C4H12AuN2O6 (space group C2/c, monoclinic) was studied in vdW-DF-C09, where its computed band gap equals 0.00 eV.
Within PBEsol+DMFT, Al3 Co4 Ru1 (space group P4mm, tetragonal) is found to have a computed band gap of 0.00 eV.
Within HSE, N4 Ta2 Ti3 (space group C2/m, monoclinic) (external pressure of 4 GPa) is found to have a computed band gap of 0.00 eV.
hexaindium heptasulfide (space group P2_1/m, monoclinic) ((001)-plane biaxial strain: -1.5%) was studied in GGA-PBEsol, where its computed band gap equals 0.20 eV. Experimentally, unstrained In6S7 (P21/m) has a band gap of 0.93 eV (optical band-edge spectroscopy).
Within TASK, Al2 S1 Se2 (space group Cc, monoclinic) ([001] axis strained uniaxially by -0.5%) is found to have a computed band gap of 4.42 eV.
Ag2 Cd1 S1 Se3 Sn1 (space group Cm, monoclinic) was studied in r²SCAN, where its computed band gap equals 0.24 eV.
Within LDA, Ge1 Pt1 Si1 Ti1 (space group P4mm, tetragonal) is found to have a computed band gap of 0.00 eV.
Ba2 La1 O6 Ru1 (space group R-3, rhombohedral) ([0001] axis strained uniaxially by +3%) was studied in mBJ, where its computed band gap equals 1.62 eV.
Al2 Ge1 Se1 (space group I-42d, tetragonal) ((001)-plane biaxial strain: -1.6%) was studied in r²SCAN, where its computed band gap equals 1.40 eV.
Within LDA, RbSbV2O6 (space group I-42m) is found to have a computed band gap of 0.00 eV.
SnZrMoSe6 (space group P3m1) was studied in HISS, where its computed band gap equals 0.00 eV.
Within r2SCAN-L, Ge2 Ni4 Si2 Zr3 (space group Immm, orthorhombic) ((010)-plane biaxial strain: +1%) is found to have a computed band gap of 0.00 eV.
B1 Br1 Cl1 I1 (space group P2_1/m, monoclinic) ((010)-plane biaxial strain: -0.5%) was studied in MGGAC, where its computed band gap equals 4.36 eV.
Be1 Cd2 Te3 (space group Cmc2_1, orthorhombic) (in the BeHg2Te3 lattice) was studied in LDA, where its computed band gap equals 1.42 eV.
HgGaBr4 (space group P-1) was studied in PBE0, where its computed band gap equals 4.11 eV.
Within HISS, Mo7 Ru1 (space group Im-3m, cubic) (in the V7Ru lattice) is found to have a computed band gap of 0.00 eV.